compound & symmetry & case & functional & remark & result & experiment \\
\hline
SrTa2O6 & P-31m & - & r2SCAN & - & average volume per atom 14.4 Å^3/atom & SrTa2O6 (Pnma): volume = 13.12 Å³/atom (diffraction) \\
TaPt2 & I4/mmm & - & PET-OMat-S (machine-learned potential) & - & C44 88.86 GPa; Poisson's ratio (Voigt–Reuss–Hill average) 0.363 & - \\
ordered Hg0.2Mg0.8S & I-4m2 & - & PBEsol & - & harmonic mean of the directional hole effective masses 0.750 m₀; Hill-averaged shear modulus G_H 17.41 GPa; VRH Young's modulus 47.48 GPa; C11 88.47 GPa; C12 36.26 GPa & - \\
Al8N5P3 & P3m1 & in the Ga8N5P3 lattice & r2SCAN & - & average nearest-neighbor distance 2.025 Å; first-shell ⟨d⟩ at the Al site 2.091 Å & - \\
Li3Cu2 & Fmmm & - & r2SCAN & - & lattice parameter along the a axis 3.773 Å; b 3.772 Å; cell length c 20.74 Å; mass density 3.329 g/cm^3; average nearest-neighbor distance 2.583 Å; average distance from Li to its 12 nearest neighbors 2.878 Å & - \\
InGa2AlN2As2 & Cm & - & SevenNet-0 (machine-learned potential) & doubtful: it relaxed to a cell whose proportions differ from the given one's by over 8% & B_0 60 GPa & - \\
Au4Se4IBr3 & P1 & - & HSE06 & doubtful & harmonic mean of the directional hole effective masses 1.346 m₀ & - \\
CoB2 & P63/mmc & in the RuB2 lattice & HSE06 & - & average DOS within approximately ±0.2 eV of the Fermi level 0.370 states/eV per atom & - \\
KCaBN2 & I-4m2 & - & PBEsol & doubtful: the cell is unstable against strain in DFT & C11 52.29 GPa; C12 70.18 GPa; C13 35.85 GPa; C33 53.93 GPa; C44 -2.42 GPa & - \\
BaMg2O3 & Immm & under biaxial strain of -0.8% in the (100) plane & rigid-ion Morse (force field) & - & average volume per atom 13.3 Å^3/atom & - \\
ordered Zr0.5Ti0.5N & P-3m1 & - & LDA & - & formation energy from the elements -2.12 eV atom⁻¹ & - \\
Ga3PSb2 & P3m1 & - & GAM & - & formation energy from the elements -0.15 eV atom⁻¹ & - \\
AuGa5Te8 & P-42m & - & r2SCAN & - & formation energy from the elements -0.36 eV atom⁻¹ & - \\
MgCo & P4/mmm & - & PET-OMat-S (machine-learned potential) & - & frequency of the lowest Γ-point optical mode (negative values denote imaginary frequencies) 259.1 cm-1 & - \\
Cu5Sn & C2 & - & AM05 & - & average DOS within approximately ±0.2 eV of the Fermi level 0.279 states/eV per atom & - \\
Ga4Al2BP7 & R3m & - & LDA & doubtful: it includes the strain energy of another functional's geometry & formation energy from the elements -0.35 eV atom⁻¹ & - \\
Cd2HgSeTe2 & Cm & - & r2SCAN & - & frequency of the lowest Γ-point optical mode (negative values denote imaginary frequencies) 25.74 cm-1 & - \\
FePtP & P4/nmm & - & SevenNet-l3i5 (machine-learned potential) & - & Hill-averaged shear modulus G_H 38.32 GPa; VRH Young's modulus 109.3 GPa; C11 300.9 GPa; C12 164.4 GPa; C13 231.9 GPa; C33 488.6 GPa & - \\
RuIr2Si2 & P-3m1 & - & PBEsol & without LO-TO splitting & highest optical phonon frequency at Γ 385 cm-1 & - \\
AgCuAl4 & P4/mmm & - & HSE06 & - & average volume per atom 17.3 Å^3/atom & - \\
Fe2Co3Mn & P4mm & - & BLYP & doubtful: it includes the strain energy of another functional's geometry & formation energy from the elements 0.11 eV atom⁻¹ & - \\
RhSn2 & Fm-3m & - & LDA & - & formation energy from the elements -0.46 eV atom⁻¹ & - \\
Ta3W2Ru & P4/mmm & - & r2SCAN & - & ρλ along the c-axis 14.42 10⁻¹⁶ Ω m² & - \\
ordered Ga0.2In0.8N & I-4m2 & - & PET-MAD-S 1.6 (machine-learned potential) & - & average volume per atom 14.7 Å^3/atom & - \\
Cs3KH4O4 & P1 & - & r²SCAN+D3(BJ) & doubtful: it includes the strain energy of another functional's geometry & formation energy from the elements -1.44 eV atom⁻¹ & - \\
TaW2VP4 & C2 & - & PBEsol & - & average volume per atom 14.2 Å^3/atom & - \\
MgAl2TiO6 & R3 & -2.4% uniaxial strain along [0001] & HSE06 & - & mean transverse strain ε_trans 0.477 % & - \\
Mo3Co3Al2 & R32 & pressure: 8 GPa & EAM (force field) & - & average volume per atom 14.0 Å^3/atom & - \\
Fe6BGe2 & P-62m & - & PBEsol & - & B_0 199 GPa & - \\
W4Se5STe2 & Cm & - & rVV10 & - & Hill-averaged shear modulus G_H 31.96 GPa; VRH Young's modulus 78.39 GPa; frequency of the highest optical mode at Γ in the computed cell 363.9 cm-1; ΔE_mix vs. Imm2 W2S3Te and Imm2 W2Se3Te 4.641 meV per atom; Poisson's ratio (Voigt–Reuss–Hill average) 0.227 & - \\
In3Al3P2Sb4 & P3m1 & - & PBEsol & - & average volume per atom 28.7 Å^3/atom & - \\
ScCu2GaO4 & P-3m1 & pressure: 4 GPa & LMBJ & - & theoretical electronic band gap 1.53 eV & - \\